Simulation summary

r2SCAN0 gives Rh2VSn [I4/mmm, no. 139] a lattice constant a of 4.185 Å and a lattice constant c of 6.885 Å. In experiments on it, a = 4.062, c = 7.291 Å (diffraction).
r2SCAN meta-GGA predicts that spinel CdCr2Se4 [Fd-3m] has a lattice constant a of 10.810 Å. As measured, it has a = 10.75 Å (spinel, 298 K).
PBE+D3 gives hcp Mg a lattice constant a of 3.138 Å and a lattice constant c of 5.094 Å. In the lab, it shows a = 3.21, c = 5.21 Å (hcp, 298 K).
r2SCAN meta-GGA predicts that C40 TaSi2 [P6422, no. 181] has a lattice constant a of 4.781 Å and a lattice constant c of 6.556 Å. Measurements on TaSi2 (P6422) find a = 4.784, c = 6.57 Å (hexagonal).
B3LYP predicts that zincospiroffite (Zn2Te3O8) (remark: it relaxed far from the starting structure) has a lattice constant a of 14.060 Å, a lattice constant b of 5.134 Å, a lattice constant c of 12.284 Å and a cell angle β of 101.33 degrees. Measurements on it find a = 12.681, b = 5.2, c = 11.786 Å (single crystal, single-crystal X-ray diffraction, on the paper's own axes).
HSEsol gives TlCl [Pm-3m, no. 221] a lattice constant a of 3.784 Å. In experiments on it, a = 3.84 Å.
OFR2 gives PrPt2 [Fd-3m, no. 227] a lattice constant a of 7.737 Å. As measured, it has a = 7.709 Å.
rev-vdW-DF2 predicts that TbB4 [P4/mbm, no. 127] has a lattice constant a of 7.095 Å and a lattice constant c of 4.017 Å. Experiment gives it a = 7.118, c = 4.029 Å (tetragonal).
r2SCAN meta-GGA predicts that 2H-WSe2 [P63/mmc] has a lattice constant a of 3.315 Å and a lattice constant c of 13.718 Å. Experimentally, WSe2 (P63/mmc) has a = 3.282, c = 12.937 Å (2H).
AM05 gives Pd2ZrGa [Fm-3m, no. 225] a lattice constant a of 6.364 Å. When Pd2ZrGa (Fm-3m) is measured, a = 6.375 Å (polycrystal, powder XRD).
revTPSS predicts that A15 Nb3Pb [Pm-3n] has a lattice constant a of 5.320 Å. In the lab, it shows a = 5.27 Å (diffraction).
GGA-PBEsol predicts that rock-salt TmTe [Fm-3m, no. 225] (4f electrons not frozen in the core) has a lattice constant a of 6.150 Å. In experiments on it, a = 6.346 Å (NaCl type, 298 K).